Computed values

Formula & Space group & System & Functional & Cell volume per atom [Å3/atom] & experimental value \\
\hline
intermetallic Pd$_4$CuIn$_5$ & P3m1, No. 156 & +1% biaxial strain parallel to (0001) & r2SCAN & 18.8 & - \\
intermetallic NbRu$_2$ & P6$_3$/mmc, No. 194 & - & PBEsol & 15.1 & - \\
B19 TiPd & Pmma, No. 51 & -1% uniaxial deformation along [001] & MACE-MPA-0 (machine-learned potential) & 15.5 & unstrained TiPd (Pm-3m): volume = 16.08 Å³/atom (diffraction) \\
Ca$_2$ZnNSb & P2$_1$/m, No. 11 & - & optB88-vdW & 22.0 & - \\